First-principles data

| Crystal | Space group | System | Theory | Remark | Result | experiment |
|---|---|---|---|---|---|---|
| FeI$_2$ | - | ultrathin sheet | HSE | doubtful: this k-mesh is coarse for a metal | WF 5.03 eV | - |
| ZrGeO4 | P21212 | - | GGA-PBE | - | mean atomic volume 11.1 Å^3/atom | ZrGeO4 (I41/a): volume 10.41 Å³/atom (diffraction) |
| AuZn$_3$ | Pm-3m | - | PBE+D3(BJ) | - | density of electronic states g(E) within roughly 0.2 eV on either side of the Fermi level 0.242 states/eV per atom; mean Fermi velocity ⟨v$_F$⟩ 13.34 10⁵ m/s | - |
| ordered In$_{0.5}$Ga$_{0.5}$P$_{0.5}$Sb$_{0.5}$ | Pmm2 | using the InGaAsSb cell parameters | PET-OMat-S (machine-learned potential) | - | incompressibility 38 GPa | - |
| GaAlNP | R3m | - | GGA-PBE | - | wavenumber of the lowest-lying optical phonon at the Brillouin zone centre (negative if imaginary) 116.4 cm^-1 | - |
| CoNi$_3$Si$_8$ | Pm-3m | under biaxial strain of -0.8% in the (110) plane | GGA-PBEsol | - | energy relative to the unstrained structure 1.713 meV/atom; average in-plane stress (tensile positive) -2.649 GPa | - |
| HfSiC$_2$ | P3m1 | - | GGA-PBE | - | lattice parameter along the a axis 3.324 angstrom; cell length c 16.63 angstrom; density 7.221 g/cm³; average nearest-neighbor distance 1.993 angstrom | - |
| ordered Si$_{0.5}$Ge$_{0.25}$Sn$_{0.25}$ | Pmm2 | under biaxial strain of -2.4% in the (001) plane | GFN1-xTB (tight binding) | - | energy relative to the unstrained structure 8.258 meV/atom; average in-plane stress (tensile positive) -2.372 GPa | - |
| GeCo | Pm-3m | - | GGA-PBE | - | mean atomic volume 12.6 Å^3/atom | - |
| Pb$_2$HfSnO$_6$ | I4mm | external pressure of 4 GPa | GGA-PBEsol | - | m$_e$* 0.31 mₑ | - |
| TiSiN$_2$O | Cc | - | HSE06+D3(BJ)-ATM | - | calculated lowest direct band-gap energy E$_{dir}$ 3.812 eV | - |
| Hf$_5$CN$_4$ | I4/mmm | uniaxially strained by -4.5% along [110] | PET-OMat-S (machine-learned potential) | - | mean atomic volume 11.5 Å^3/atom | - |
| Na$_3$As | P6$_3$/mmc | using the Na$_3$Sb cell parameters | MACE-MPA-0 (machine-learned potential) | without LO-TO splitting | highest-frequency Γ mode without LO–TO splitting 162 cm^-1 | - |
| Zr$_3$Se$_2$S$_4$ | P-1 | under biaxial strain of +0.5% in the (001) plane | GGA-PBEsol | doubtful | m$_e$* 0.57 mₑ | - |
| YSc$_2$GaN$_4$ | R-3m | - | MACE-MPA-0 (machine-learned potential) | without LO-TO splitting | highest-frequency Γ mode without LO–TO splitting 590 cm^-1 | - |
| InGa2Al3N6 | P3m1 | -2.4% biaxial strain in the (10-10) plane, other dimensions held | GGA-PBE | - | wavenumber of the lowest-lying optical phonon at the Brillouin zone centre (negative if imaginary) 64.23 cm^-1; direction-averaged optical dielectric constant 5.402; directionally averaged long-wavelength refractive index 2.324 | - |
| KVOTe | Pmm2 | - | SevenNet-0 (machine-learned potential) | doubtful: it relaxed to a cell whose proportions differ from the given one's by over 8%; without LO-TO splitting | highest-frequency Γ mode without LO–TO splitting 502 cm^-1 | - |
| ordered Hf$_{0.5}$Ti$_{0.5}$O$_2$ | P-4m2 | - | revPBE | doubtful: it includes the strain energy of another functional's geometry | enthalpy of formation -2.97 eV per atom | HfTiO4 (orthorhombic alpha-PbO2 type, disordered, Pbcn): formation enthalpy -2034 kJ/mol (powder, 298 K, oxide-melt solution calorimetry with tabulated oxide enthalpies) |
| WVSeTe3 | P3m1 | - | rev-vdW-DF2 | - | density of electronic states g(E) within roughly 0.2 eV on either side of the Fermi level 0.335 states/eV per atom; spin polarization P close to the Fermi level -43.23 %; maximum site-projected spin moment 0.811 μ_B | - |
| B2 MgAg | Pm-3m | - | GGA-PBE | - | density of electronic states g(E) within roughly 0.2 eV on either side of the Fermi level 0.294 states/eV per atom; mean Fermi velocity ⟨v$_F$⟩ 12.80 10⁵ m/s | - |
| ZrTaPtZn | P4mm | - | r²SCAN | - | density 12.72 g/cm³; average nearest-neighbor distance 2.795 angstrom; lattice parameter along the a axis 3.443 angstrom; cell length c 5.869 angstrom; average Zr-site bond length (14 nearest neighbors) 3.054 angstrom | - |
| TaNbTe$_5$ | Pm | - | PET-OMAD-S (machine-learned potential) | - | enthalpy of formation 0.04 eV per atom | - |
| ordered Si$_{0.125}$Ge$_{0.875}$ | Cm | under biaxial strain of +1% in the (010) plane | Tersoff (force field) | - | energy relative to the unstrained structure 2.435 meV/atom; average in-plane stress (tensile positive) 1.722 GPa | - |
| TiTa | Cmmm | uniaxially strained by -1.5% along [100] | MACE-MPA-0 (machine-learned potential) | - | mean atomic volume 17.5 Å^3/atom | - |